Calculated properties

Q: What does r²SCAN give for K₂H₂S (I4/mmm)?
A: The average volume per atom is 20.5 Å3/atom.

Q: What does r2SCAN+rVV10 give for XeF₂N₂O₄ (P-1)?
A: The average volume per atom is 15.2 Å3/atom.

Q: What does r2SCAN+U give for Li2MgPuO4 (I-4m2)?
A: The average volume per atom is 11.0 Å3/atom.

Q: What does r²SCAN give for In₄Ti₂Y (I4/mmm)?
A: The average volume per atom is 22.0 Å3/atom.

Task: estimate the r²SCAN result for Ag₂Sr₃O₅ (Immm).
Answer: average volume per atom 15.3 Å3/atom

Task: estimate the r²SCAN result for TlAsS₂O₈ (R-3).
Answer: average volume per atom 14.5 Å3/atom

Task: estimate the r²SCAN result for ZnNi₃Y₂Si₄ (P-4m2).
Answer: average volume per atom 15.1 Å3/atom

Task: estimate the r²SCAN result for AlAgMgY (F-43m).
Answer: average volume per atom 21.0 Å3/atom

Q: What does r2SCAN+U give for UInK₂Br₆ (C2/m)?
A: The average volume per atom is 39.8 Å3/atom.

Q: What does r²SCAN give for PdSc (Pnma)?
A: The average volume per atom is 18.5 Å3/atom.
When PdSc (Pm-3m) is measured, the volume is 17.69 Å³/atom (diffraction).

Task: estimate the r²SCAN result for Zn₁₂PtMg₁₆ (Cm).
Answer: average volume per atom 17.8 Å3/atom

Q: What does r²SCAN give for Ru₂CoMgC (P4/mmm)?
A: The average volume per atom is 12.4 Å3/atom.

Task: estimate the r²SCAN result for BaPt2Ge2 (C2/m).
Answer: average volume per atom 23.2 Å3/atom

Q: What does r²SCAN give for Ga₂Pt₈Ta (C2/m)?
A: The average volume per atom is 15.3 Å3/atom.

Task: estimate the r2SCAN+U result for NpNiMgO₆ (C2/c).
Answer: average volume per atom 11.4 Å3/atom

Task: estimate the r²SCAN result for ZnTl₂K₂F₆ (C2/m).
Answer: average volume per atom 19.2 Å3/atom